Compound, Space group, System, Theory, Remark, Result, observed
Ce1 K1 O6 Ru2, P4/mmm, -, LAK, "doubtful: the cells may be in different spin or electronic states, so their differences needn't come from the stated change", net magnetization 0.38 Bohr magnetons per atom, -
P2 Rh2 Y1, P4/nmm, uniaxially strained by -2% along [001], DFT-PBEsol, -, "density of states within about 0.2 eV of the Fermi energy 0.523 states/eV per atom; strain energy 3.648 meV per atom; σ (uniaxial, tension positive) -3.610 GPa", -
Ba2SrRuS6, R-3, -, DFT-r2SCAN, -, net magnetization 0.39 Bohr magnetons per atom, -
C4 Mo3 Ti3, P3m1, -, mBEEF, -, density of states within about 0.2 eV of the Fermi energy 0.682 states/eV per atom, -
PbRuO3, P21/m, -, rVV10, -, harmonic average of the effective mass of holes over crystal directions 0.558 m0, -
Cr6 N1, P-31m, -, RPA@PBEsol, doubtful: it includes the strain energy of another functional's geometry, formation energy 0.02 eV/atom, -
Mg4PbSiO8, P3m1, -, DFT-HSE06, -, formation energy -2.34 eV/atom, -
Ba2Ag4CuGe3, P-4m2, "+1.5% biaxial strain in the (001) plane, other dimensions held", DFT-r2SCAN, -, reflectance R at λ = 589 nm 55.90 %; n(589 nm) 2.099; k at 589 nm 3.072; n(193 nm) 1.167; k at 193 nm 1.720, -
C3 P2 Ta5, R-3m, -, PET-OMAD-S (machine-learned potential), -, shear modulus (VRH average) 124.3 GPa; Young's modulus (Voigt–Reuss–Hill average) 319.3 GPa; elastic constant C11 369.3 GPa; elastic constant C12 137.2 GPa; elastic constant C13 215.4 GPa; elastic constant C33 354.0 GPa, -
Cr1 La1 Rh6, P4/mmm, -, MACE-MPA-0 (machine-learned potential), without LO-TO splitting, highest optical phonon frequency at Γ 207 cm⁻¹, -
CoZrNi2Si4, Pmm2, -, DFT-PBEsol, -, volumetric mass density 6.189 g/cm^3; average nearest-neighbor distance ⟨d_NN⟩ 2.377 Å; lattice parameter a 2.979 Å; unit-cell parameter b 3.213 Å; lattice parameter c 10.65 Å; average distance from the Zr site to its 10 nearest neighbors 2.864 Å, -
Fe1 Ni4 Pd4, C2/m, ε_biax = -1% in the (100) plane, SevenNet-l3i5 (machine-learned potential), -, strain energy 2.533 meV per atom; half-trace of the in-plane stress tensor (compression negative) -3.101 GPa, -
Br1 C7 F4 N1, Pna21, pressurized to 1 GPa, r2SCAN+D3(BJ)+SOC, -, volume 13.0 Å3/atom, "Br1 C7 F4 N1 (Pna21) at ambient pressure: volume = 14.34 Å³/atom (180 K, diffraction)"
Ni2In-type calcium hydride, P63/mmc, relaxed from Cmcm, DFT-PBEsol, -, computed band gap 0.43 eV, -
manganese tribromide (MnBr3), R-3, FM spin arrangement, r2SCAN+rVV10, -, lattice parameter a 6.425 Å; lattice parameter c 18.15 Å; volumetric mass density 4.524 g/cm^3; average nearest-neighbor distance ⟨d_NN⟩ 2.542 Å, -
ordered RbSr0.5Ca0.5As0.5P0.5, Pm, uniaxially strained by +3% along [100], TM, -, m_e* 0.25 m0, -
Ni1 S3 Y1, Pnma, ε_biax = -1% in the (001) plane, PBEsol+DMFT, -, largest local d moment surviving at long times in the paramagnet 0.168 Bohr magnetons; largest instantaneous d-shell magnetic moment 1.094 Bohr magnetons; quasiparticle mass enhancement factor m*/m_b 1.227, -
NiCo3Si8, Cmmm, -2.4% biaxial strain in the (001) plane, PET-OMAD-S (machine-learned potential), -, strain energy 15.33 meV per atom; half-trace of the in-plane stress tensor (compression negative) -8.466 GPa, -
Ge1 Ni1 S3, P-31m, -, vdW-DF, -, computed band gap 0.00 eV, -
ScRuZn5, P4/mmm, -2.4% biaxial strain in the (001) plane, MS-PBEl, -, density of states within about 0.2 eV of the Fermi energy 0.555 states/eV per atom, -
C1 Si7, P-4m2, uniaxially strained by -3% along [110], MEAM (force field), -, volume 17.3 Å3/atom, -
Ti3VRu2Si4, Amm2, -, DFT-r2SCAN, -, maximum first-shell V–neighbour separation r_max 3.225 Å, -
Mn3 Ru1 Ti4, Pmmm, lattice parameters set to V4Mn3Ru values, DFT-PBEsol, -, density of states within about 0.2 eV of the Fermi energy 0.841 states/eV per atom, -
Cr1 Fe4 Ni3, C2, -, PET-OMat-S (machine-learned potential), -, wavenumber of the lowest-lying optical phonon at the Brillouin zone centre (negative if imaginary) 116.2 cm⁻¹, -
molybdenum monoarsenide (MoAs), Cmcm, -, AM05, doubtful: it includes the strain energy of another functional's geometry, formation energy -0.14 eV/atom, -
Co1 Ge1 Mn1, P63/mmc, -, DFT-PBEsol, -, volumetric mass density 8.826 g/cm^3; average nearest-neighbor distance ⟨d_NN⟩ 2.383 Å; lattice parameter a 4.019 Å; lattice parameter c 5.017 Å; average distance from the Mn site to its 14 nearest neighbors 2.619 Å, "a = 4.067, c = 5.284 Å (neutron diffraction)"
Mn1 Ni6 Sc4 Ti1, P-3m1, -, BEEF-vdW, doubtful: it includes the strain energy of another functional's geometry, formation energy -0.42 eV/atom, -
N5 Ru1 Zr5, C2/m, -, DFT-PBEsol, -, formation energy -1.33 eV/atom, -
In2AlGaSe6, P1, "+2.25% uniaxial strain along [001], other dimensions held", DFT-r2SCAN, -, m_e* 0.19 m0, -
As3 Ga2 K2, P21/c, uniaxially strained by +1.5% along [100], DFT-HSE06, -, volume 26.7 Å3/atom, unstrained As3 Ga2 K2 (P21/c): volume = 25.95 Å³/atom (diffraction)
copper(I) dicyanamide (CuC2N3), Cmcm, -, r2SCAN+D3(BJ), -, m_e* 0.37 m0, -
Bi1 Sn1 Te3, P21/m, -, DFT-HSE06, doubtful: it includes the strain energy of another functional's geometry, formation energy -0.19 eV/atom, -